r²SCAN gives RuNi₃Ca₂Si₄ in No. 115 a modulus of the ruthenium nuclear quadrupole coupling e²Qq/h of 31.1 MHz and a highest ν_NQR(Ru) of 9.32 MHz.

HSE06 gives Cu₃Gd₃Sb₄ in No. 220 a calculated electronic band gap of 0.45 eV.

r2SCAN+rVV10 gives ZrMo2O8 in C2/m a modulus of the molybdenum nuclear quadrupole coupling e²Qq/h of 4.70 MHz and a highest ν_NQR(Mo) of 1.27 MHz.

HSE06 gives AlRbCs₂Cl₆ in No. 225 a calculated electronic band gap of 6.22 eV.

r2SCAN+U gives AlNi₂YSr₂O₇ in No. 46 a principal EFG component Vzz at the Sr site of 3.81 ×10²¹ V/m², a ηQ(Sr) of 0.67, a modulus of the strontium nuclear quadrupole coupling e²Qq/h of 28.1 MHz, a highest ν_NQR(Sr) of 4.51 MHz, a principal EFG component Vzz at the Y site of -3.87 ×10²¹ V/m² and a ηQ(Y) of 0.07.

r²SCAN predicts that Ag5Zn2 in C2/c has a cell volume per atom of 16.3 Å³/atom.

r2SCAN+rVV10 shifted to the HSE06 gap predicts that TiCs₂Br₄F₂ in No. 12 has a refractive index n (λ → ∞) of 1.88, an optical permittivity ε_opt of 3.52, a real part of the complex refractive index at 589 nm of 1.97, a long-wavelength Δn of 0.224, a Δn at 589 nm of 0.324 and a constringence of 9.6.

r²SCAN predicts that In₅Ti₂Zr in No. 139 has a net spin moment of 0.00 μB/atom.

r2SCAN+U+rVV10 shifted to the HSE06 gap gives FeP5O15 in P21/m a refractive index n (λ → ∞) of 1.65, an optical permittivity ε_opt of 2.71, a real part of the complex refractive index at 589 nm of 1.70, a long-wavelength Δn of 0.174, a Δn at 589 nm of 0.242 and a direct optical absorption onset E_onset at 1 μm⁻¹ of 2.71 eV.

r²SCAN predicts that A15 NiV₃ has an average partial charge on vanadium by Bader partitioning of 0.51 e and an average partial charge on nickel by Bader partitioning of -1.52 e.

r²SCAN predicts that InRu₅Y₆ in No. 65 has a principal EFG component Vzz at the In site of 1.34 ×10²¹ V/m², a ηQ(In) of 0.81, a modulus of the indium nuclear quadrupole coupling e²Qq/h of 25.0 MHz and a highest ν_NQR(In) of 3.94 MHz.

r²SCAN gives ReYbSi₂O₇ in No. 5 a Si–O nearest-neighbor distance of 1.62 Å, a Re–O nearest-neighbor distance of 2.02 Å and an Yb–O nearest-neighbor distance of 2.23 Å.

r²SCAN predicts that CaPd2As in Pnma has a plasma frequency of 2.53 eV, a vF,rms of 3.36 ×10⁵ m/s, a λ × ρ0 of 28.2 ×10⁻¹⁶ Ω m², a lowest free-carrier plasma energy of 1.80 eV, an ωp,max of 3.26 eV and a ρ0λ along the best axis of 18.7 ×10⁻¹⁶ Ω m².

r2SCAN+rVV10 shifted to the HSE06 gap predicts that PaFr₃Se₄ in No. 65 has an a-axis refractive index at 589 nm of 2.23, a real part of the refractive index for E ∥ b at 589 nm of 2.49 and a refractive index along the c axis at 589 nm of 2.44.

r2SCAN+rVV10 gives C16H28N6O16U2 in P-1 a density of states effective mass for electrons of 28 mₑ, a 300 K effective density of conduction-band states NC of 3.7e+21 cm^-3, a CB1–CB2 separation of 0.03 eV, a hole density-of-states effective mass of 24 mₑ, a Nv at 300 K of 2.9e+21 cm^-3 and an energy offset between the first and second valence bands of 0.81 eV.

r²SCAN predicts that CdCu₂B₂O₆ in No. 14 has a cell volume per atom of 11.0 Å³/atom. Measurements on it find a volume of 10.79 Å³/atom (diffraction).